TaMo intermetallic, (100) film, about 10 Å thick, with W for the outermost Ta
functional: PBE
density of states within about 0.2 eV of the Fermi level: 1.413 states/eV per atom

CoFe intermetallic (R3̄m), (101̄0) facet, 5.0 Å film
functional: PBEsol
surface energy: 2.8 J/m2

ZrSnS4 (P2/m), sheet, 2 layers
functional: B3LYP
theoretical smallest direct gap: 2.082 eV

Au₂Pb intermetallic (I4₁/amd), Pb_Au× defect, under -0.8% of biaxial strain in the (001) plane, 24-atom cell, Pb-rich
functional: PBEsol
formation energy: 0.1 eV

3C-SiC (110), 4.7 Å film, hydrogen-capped
functional: PBE
electron affinity: 2.5 eV

rhombohedral LiNbO₃ (112̄0) (R3c), 7.7 Å film
functional: HSE06@PBE
theoretical smallest direct gap: 4.782 eV
experiment: bulk LiNbO3 (R3c): smallest direct gap 4.0 eV (single crystal, 298 K, direct transition)

potassium silver bromide KAgBr₂ (P3̄m1)
functional: SevenNet-l3i5 (machine-learned potential)
elastic constant C11: 30.19 GPa
elastic constant C12: 20.19 GPa
elastic constant C13: 17.14 GPa
elastic constant C33: 39.46 GPa
elastic constant C44: -1.76 GPa

platinum cobalt silicide PtCo₂Si₆ (Immm), (001) facet, 11.4 Å film
functional: PBE
work function: 4.9 eV

Ga5As2Sb3 (Imm2), (100) surface, 4.2 Å film
functional: HSEsol
ionization energy: 5.5 eV

LiSiNO (Pca21), (100) surface, 7.9 Å film
functional: HSE06@PBE
theoretical smallest direct gap: 4.932 eV

Ta2PdS6 (C2/m), sheet, 2 layers
functional: rev-vdW-DF2
density of states within about 0.2 eV of the Fermi level: 0.137 states/eV per atom

rock-salt PbSe (Fm3̄m)
functional: rVV10+SOC
volume: 30 Å³/atom
experiment: volume 28.67 Å³/atom (298 K, diffraction)

zinc-blende GaBi (110) (F4̄3m), 6.8 Å film
functional: PBE
mean distance to the nearest neighbour: 2.787 Å
distance between the film's outermost nuclei: 5.080 Å
shortest distance between two atoms: 2.784 Å

HfNbCN (P4/mmm), Nb_Hf× defect, 32-atom cell, from the pure elements
functional: PBE
formation energy: 1.2 eV

lithium magnesium gallium oxide LiMg₆GaO₈ (P4/mmm), Vac_O× defect (next to 6 Mg), 32-atom cell, from the pure elements
functional: SevenNet-l3i5+D3(BJ) (machine-learned potential)
formation energy: 7.4 eV

wurtzite AlP (P63mc), (10-10) surface, 6.7 Å film
functional: r²SCAN+D3(BJ)
ionization energy: 6.0 eV

scandium indium nitride ScInN₂ (R3̄m)
functional: r²SCAN+D3(BJ)
elastic constant C13: 102.8 GPa
elastic constant C33: 385.8 GPa
elastic constant C44: 97.44 GPa
Poisson's ratio (Hill average): 0.252
longitudinal speed of sound in a polycrystal: 7.476 km/s
transverse speed of sound in a polycrystal: 4.303 km/s

In₈Te₄SeS₃, sheet
functional: HSE06
remark: doubtful: it includes the strain energy of another functional's geometry
energy of mixing from In2TeSe and In2TeS as such sheets: -0.387 meV/atom

15R-ZnS (112̄0), 5.7 Å film
functional: r2SCAN
electron affinity: 3.2 eV
experiment: ZnS (zincblende, F-43m): electron affinity 3.9 eV

KNaSb₂O₆ (R3)
functional: RPBE
transverse speed of sound in a polycrystal: 2.432 km/s
elastic Debye temperature: 314.2 K

Al₃As₂Sb (Cm), Zn_Al defect (next to 3 As and 1 Sb), 1 in 15
functional: PBE
substitution energy: 0.8 eV

WPSb (010) (Cmc2₁), 18.1 Å film
functional: PBEsol
work function: 4.7 eV

AgCuAl₂ intermetallic (P6̄m2), (112̄0) facet, 7.1 Å film
functional: r²SCAN+SOC
remark: doubtful: it includes the strain energy of another functional's geometry
surface energy: 0.9 J/m2

MgZn₃S₂Se₂ (112̄0) (P3m1), 7.8 Å film
functional: HSE06@PBE
theoretical smallest direct gap: 3.454 eV